Computed values

With HSE06, we obtain for HfAl4C4 (P63mc) (temperature: 300) a lattice thermal conductivity along the most conductive direction at 300 K from the Boltzmann transport equation with HSE06 of 24.61 W/m·K, a HSE06-BTE average κ_lat at 300 K with no isotope scattering of 19.41 W/m·K, a HSE06-BTE ratio of four-phonon to total scattering for heat-conducting modes at T = 300 K of 3.8 %, a Λ at κ_cum/κ_L = 0.5 (HSE06 phonon BTE, 300 K) of 31.0 nm, a κ_lat (a axis, 300 K, HSE06 BTE) of 24.61 W/m·K and a BTE-calculated LTC along the b axis at 300 K using HSE06 of 24.61 W/m·K.
Calculations on NiGe2O6 (P4_2/mnm) with r2SCAN yield a ΔH_f of -1.45 eV per atom.
Calculations on MnFe2CoAl4 (P4/mmm) with r2SCAN yield a ΔH_f of -0.32 eV per atom.
With r2SCAN, we obtain for a (11-26) slab of Ta2Ru4ZnSn (R-3m) a work function Φ of 3.95 eV.
With r2SCANh, we obtain for Si16BC14N (Pmm2) an atomic volume of 10.3 Å³ per atom.
With Eliashberg theory (on r2SCAN's linear response, with PBEsol's spin-orbit correction), we obtain for AgIr3O8 (Cmmm) (spin-orbit: if heavy) a T_c (iso. Eliashberg, r2SCAN, incl. any SOC correction) of 4.6 K, a T_c (anisotropic Eliashberg, r2SCAN, any SOC correction included) of 6.3 K, an electron-phonon coupling constant of 0.60, a logarithmically averaged phonon energy ħω_log of 28.8 meV, a Sommerfeld constant from r2SCAN with any spin-orbit coupling correction included of 27.26 mJ/(mol K²) and a r2SCAN London penetration depth λ_L in the clean limit, including any SOC correction of 105 nm.
With r2SCAN, we obtain for Y2Bi3Te (P4mm) a total magnetic moment per atom of 0.00 μ_B/atom.
Calculations on Ti2FeRu (Fm-3m) with r2SCAN yield a ΔH_f of -0.51 eV per atom.
Calculations on Ca4MgAl10C10 (P-3m1) with HSE06 yield a computed band gap of 1.63 eV.
With r2SCAN, we obtain for B1 ZrC a resistivity ρ at 300 K of 18.2 μΩ-cm. Measurements on it find a resistivity of 63 μΩ cm (fcc, pyrolytic deposit).
With HSEsol, we obtain for KCu2ScB2S6 (P-3) an atomic volume of 21.5 Å³ per atom.
Calculations on Sr4V2O4(Se2O5)(SeO3)4 (Fdd2) with DD-RSH-CAM with spin-orbit coupling yield a computed band gap of 5.95 eV. Experimentally, it has a band gap of 2.66 eV (powder, UV-vis diffuse reflectance).
Calculations on HfGe2O6 (P4_2/mnm) with HSE06 yield a total magnetic moment per atom of 0.00 μ_B/atom.
With HSE06, we obtain for rocksalt CaTe a computed smallest direct gap of 3.53 eV.
Calculations on CaNiSi2O6 clinopyroxene with r2SCAN+U yield a phonon mean free path at 50% cumulative lattice thermal conductivity at 300 K (BTE, r2SCAN+U) of 26.5 nm and a Γ_4ph/Γ_total of heat-carrying phonons at 300 K (r2SCAN+U, BTE) of 7.0 %.
With HSE06, we obtain for HgAs2O6 (P-31m) (carriers: electrons, level: amset-hse06, length: 40, thickness: 5, oxide: 1.5, gates: 1, supply: 1, off: -10) a subthreshold swing (SS) of the n-channel transistor of 66 mV per decade, a DIBL of the nFET of 33 mV/V, an electron mobility along the channel of 107 cm²/(V s) and a 1/τ_POP of channel electrons of 65.0 per ps.
Calculations on Ba2Ta5Nb9WO32 (P1) with r2SCAN yield an atomic volume of 12.8 Å³ per atom.
Calculations on KTmS2 (R-3m) with r2SCAN+rVV10 yield a K_0 of 52 GPa.
With r2SCAN, we obtain for GaP (P6_3mc) an atomic volume of 20.2 Å³ per atom. Experimentally, GaP (F-43m) has a volume of 20.24 Å³/atom (diffraction).
Calculations on Nb2VO3 (P4/mmm) (ISPIN = 1) with r2SCAN+U yield an atomic volume of 11.7 Å³ per atom.
With HSE06 fit to orders, we obtain for Au3Cr7O12 (P6_3/mcm) (transition: Néel) a Curie–Weiss temperature Θ_CW from a spin-model fit to HSE06 energies of magnetic orders of -263 K.
With Boltzmann equation in r2SCAN, we obtain for ZnBeO2 (I-42d) (temperature: 300) an average κ_L (r2SCAN, 300 K) of 26.7 W/m·K, a κ_lat along the lowest-conductivity axis (T = 300 K, BTE, r²SCAN) of 23.48 W/m·K, a ratio of largest to smallest principal lattice thermal conductivity at 300 K from the phonon Boltzmann equation at the r²SCAN level of 1.20, an average frequency-normalised phonon linewidth at 300 K (Boltzmann transport, r2SCAN) of 0.89 % and a relative coherence contribution to the lattice thermal conductivity at 300 K (BTE, r2SCAN) of 1.14 %.
Calculations on MgNiPdSb (P4/nmm) with r2SCAN yield a current spin polarization P (majority minus minority) of 0.00 %, a minimum plasma frequency over all directions of 4.78 eV, a maximum plasma frequency over all directions of 5.27 eV, a product of bulk resistivity and electron mean free path of 12.7 10⁻¹⁶ Ω m², a (ρλ)_min (best transport axis) of 12.0 10⁻¹⁶ Ω m² and a ρ_0λ along the worst transport axis of 14.3 10⁻¹⁶ Ω m².
With Boltzmann equation in r2SCAN, we obtain for RbUSbO6 (P4_1) (temperature: 300) an average κ_L (r2SCAN, 300 K) of 0.97 W/m·K, a κ_lat along the lowest-conductivity axis (T = 300 K, BTE, r²SCAN) of 0.89 W/m·K, a ratio of largest to smallest principal lattice thermal conductivity at 300 K from the phonon Boltzmann equation at the r²SCAN level of 1.27, a mode-averaged phonon linewidth normalized by frequency at 300 K with the r2SCAN meta-GGA of 4.7 % and a relative coherence contribution to the lattice thermal conductivity at 300 K (BTE, r2SCAN) of 52.00 %.